Calculated properties

Compound & Symmetry & Case & experiment & Functional & Remark & Formation energy [eV/atom] \\
\hline
MgPb$_{4}$Se$_{5}$ & C2/m, monoclinic & - & - & PET-OMAD-S (machine-learned potential) & - & -0.66 \\
SrSiAs$_{2}$ & I$\bar{4}$2d, tetragonal & - & - & r²SCAN-L & - & -0.69 \\
MnMoP2 & P63/mmc & - & - & DFT (r2SCAN) & doubtful & -0.63 \\
Ag4AlIn3Se8 & C2 & - & - & PET-OMat-S (machine-learned potential) & - & -0.47 \\
La$_{3}$ZnIn$_{2}$ & P4/mmm, tetragonal & - & - & DFT (r2SCAN) & - & -0.54 \\
Cd$_{6}$SnO$_{8}$ & Fm$\bar{3}$m, cubic & - & - & DFT-PBEsol & - & -1.22 \\
ScRh$_{4}$ & I4/m, tetragonal & - & - & DFT (LDA) & doubtful: it includes the strain energy of another functional's geometry & -0.40 \\
Rh$_{2}$PtIn & I4/mmm, tetragonal & - & - & PET-OMAD-S (machine-learned potential) & - & -0.19 \\
SnBe$_{2}$SiSb$_{4}$ & I-4, tetragonal & - & - & MS1 & - & 0.05 \\
Co$_{3}$IrAlGa$_{3}$ & Pmmm, orthorhombic & - & - & PET-OMat-S (machine-learned potential) & - & -0.37 \\
Mg4SeSTe2 & I-4 & - & - & SCAN+rVV10 & - & -1.24 \\
Zr$_{2}$Nb$_{2}$C$_{3}$ & C2/m, monoclinic & - & - & RPA@r²SCAN & - & -0.83 \\
WS$_{2}$O & Cmme, orthorhombic & - & - & hybrid DFT (HSE06) & doubtful: it relaxed to a cell whose proportions differ from the given one's by over 8% & -0.72 \\
L21 HfPd$_{2}$Al & - & - & - & PET-OMAD-S (machine-learned potential) & - & -0.83 \\
MgSnF$_{6}$ (magnesium hexafluorostannate) & R$\bar{3}$, rhombohedral & - & - & OFR2 & doubtful: it includes the strain energy of another functional's geometry & -2.86 \\
LaMo$_{2}$Si$_{2}$C & P4/mmm, tetragonal & - & - & BLYP & doubtful: it includes the strain energy of another functional's geometry & -0.39 \\
CaPbMo2O8 & I-4 & - & - & MS2 & doubtful: it includes the strain energy of another functional's geometry & -2.15 \\
K$_{2}$UO$_{4}$ (potassium monouranate) & I4/mmm, tetragonal & - & formation enthalpy -1920 kJ/mol (298.15 K, solution calorimetry) & MACE-MPA-0 (machine-learned potential) & - & -2.82 \\
Ti$_{2}$CSb & P6$_{3}$/mmc, hexagonal & - & - & hybrid DFT (HSE06) & doubtful: it includes the strain energy of another functional's geometry & -0.80 \\
Ag$_{2}$CdSiS$_{2}$Se$_{2}$ & Fmm2, orthorhombic & - & - & optPBE-vdW & doubtful: it includes the strain energy of another functional's geometry & -0.42 \\
Pb$_{5}$HgTe$_{6}$ & C2/m, monoclinic & - & - & PET-MAD-S 1.6 (machine-learned potential) & - & -0.44 \\
Ca$_{2}$NH (dicalcium nitride hydride) & Fd$\bar{3}$m, cubic & - & - & DFT (r2SCAN) & - & -0.95 \\
Ga2AlB2As5 & R3m & - & - & hybrid DFT (HSE06) & doubtful: it includes the strain energy of another functional's geometry & -0.15 \\
MnCo2Ni5 & Fmm2 & - & - & MACE-MPA-0 (machine-learned potential) & - & -0.03 \\
NaLi$_{3}$PtO$_{4}$ & Cm, monoclinic & - & - & DFT-PBEsol & - & -1.37 \\
Sc$_{6}$S$_{5}$ & C2/m, monoclinic & - & - & vdW-DF-cx & doubtful: it includes the strain energy of another functional's geometry & -1.93 \\
Ca$_{3}$Cu$_{7}$MgZn & R3m, rhombohedral & - & - & DFT (LDA) & doubtful: it includes the strain energy of another functional's geometry & -0.11 \\
GdMnSb2O8 & P2 & - & - & hybrid DFT (HSE06) & - & -1.93 \\
Rb$_{8}$K$_{4}$As$_{3}$P & Imm2, orthorhombic & - & - & MACE-MPA-0 (machine-learned potential) & - & -0.27 \\
Hf$_{3}$Zr$_{3}$GaBi$_{2}$ & P$\bar{6}$2m, hexagonal & - & - & SCAN & - & -0.52 \\
Ga$_{7}$AlP$_{4}$As$_{4}$ & P3m1, trigonal & - & - & DFT (r2SCAN) & - & -0.50 \\
Ti2Sn3S6Se4 & C2/m & sheet, 1 layer & - & r²SCAN+D3(BJ) & - & -0.76 \\